Simulation summary

r2SCAN predicts that Sr2NiCuP2 [Amm2] has a volume of 20.3 A^3/atom. r2SCAN predicts that B2NAs [Pmn21] has a volume of 9.5 A^3/atom. LDA gives PbTe [P63/mmc] a volume of 39.8 A^3/atom. When PbTe (Fm-3m) is measured, the volume is 33.60 Å³/atom (diffraction). r2SCAN+D3(BJ) gives VF2Cl2 [P2/c] (at 3 GPa) a volume of 16.5 A^3/atom. PET-OMAD-S (machine-learned potential) gives MgNb2Ni3 [P4/mmm] a volume of 13.7 A^3/atom. PBEsol gives ZnTe [P6422] (-2.4% (11-20) biaxial strain) a volume of 24.5 A^3/atom. When unstrained ZnTe (F-43m) is measured, the volume is 28.08 Å³/atom (diffraction). r2SCAN gives SrHfO3 [R-3] a volume of 14.8 A^3/atom. TM gives In2Sn [P63/mmc] a volume of 25.4 A^3/atom. HISS gives Ca2Co2BSi [C2/m] a volume of 17.4 A^3/atom. PBEsol gives K2NaBi [F-43m] a volume of 34.3 A^3/atom. PET-MAD-S 1.6 (machine-learned potential) gives Ba2H2AtCl [P4mm] a volume of 28.8 A^3/atom. r2SCAN predicts that Sr3Al2SnGe [Imm2] has a volume of 30.1 A^3/atom. HSE06 predicts that Ga2AlB2P5 [Cm] has a volume of 16.5 A^3/atom. BLYP predicts that CoPtSi4 [P4/mmm] (at a pressure of 9 GPa) has a volume of 14.6 A^3/atom. HSE06+D3(BJ) gives ZrPtSe3Te [P3m1] a volume of 22.9 A^3/atom. MACE-MPA-0 (machine-learned potential) predicts that MoCu6Zn [P4/mmm] has a volume of 12.9 A^3/atom.